According to rigid-ion Morse (force field), MgAl2O4 spinel (space group Fd-3m) has a cell volume per atom of 9.4 Å³/atom. When MgAl2O4 (Fd-3m) is measured, the volume is 9.45 Å³/atom (diffraction).
According to MACE-MPA-0 (machine-learned potential), V₂YLaO₈ (space group I4̄m2) (under an applied pressure of 3 GPa) has a cell volume per atom of 14.4 Å³/atom.
At the SG4 level, Mo₃Sb (space group Pm3̄n) shows a cell volume per atom of 16.2 Å³/atom.
According to vdW-DF-cx, InAl2BN4 (space group P-42m) has a theoretical lowest direct bandgap of 2.219 eV.
According to r2SCAN+rVV10+SOC, NbW₃ (space group Pmm2) has an E_f of 0.15 eV per atom.
According to r2SCAN+SOC, AuCaSr₂ (space group Amm2) has an E_f of -0.40 eV per atom.
According to HSE06, Au₂SrBa₄S₇O (space group Cm) ((100) in-plane biaxial strain of +3%, no out-of-plane cell relaxation) has an average nearest-neighbor distance of 2.503 Å, a shortest Ba–neighbor distance in the first coordination shell of 2.500 Å and a longest Ba–X distance (X = first-shell neighbor) of 4.004 Å.
At the r2SCAN level, Al₂InScN₄ (space group P2/m) (biaxial ε∥ = +2%, (001) plane) shows a cell parameter a of 5.363 Å, a b-axis length of 3.123 Å, a c-axis length of 5.311 Å, a theoretical density of 5.347 g/cc, an average nearest-neighbor distance of 2.136 Å and a shortest In–neighbor distance in the first coordination shell of 2.273 Å.
At the WC level, MoVN (space group Imma) shows an E_f of -0.87 eV per atom.
According to PBEsol, alpha-quartz GeO2 (space group P3121) has a softest optical mode frequency at q = 0 (negative if unstable) of 114.1 cm-1.
According to r2SCAN+rVV10, Co₂Zn₂N (space group P4/mmm) has a near-Fermi-level density of states (DOS, window half-width ≈ 0.4 eV) of 0.554 states/eV per atom, a spin polarisation near the Fermi level of -38.92 % and a maximum local spin moment of 0.882 μB.
According to PBEsol, Ge₂Si (space group Imm2) has a theoretical band gap of 0.44 eV.
According to PBEsol, ordered Mg₀.₅Hg₀.₅S (space group R3m) has a softest optical mode frequency at q = 0 (negative if unstable) of 43.02 cm-1.
According to r2SCAN, LuSi (space group Cmcm) (on the lattice of HfSi) has a softest optical mode frequency at q = 0 (negative if unstable) of 131.2 cm-1.
At the MS2 level, VCoSi (space group F-43m) (+0.8% biaxial strain in the (001) plane) shows a cell volume per atom of 13.2 Å³/atom. Experimentally, unstrained VCoSi (Pnma) has a volume of 12.23 Å³/atom (293 K, diffraction).
At the r2SCAN level, PtRh₂Cr (space group C2/m) shows a cell volume per atom of 13.9 Å³/atom.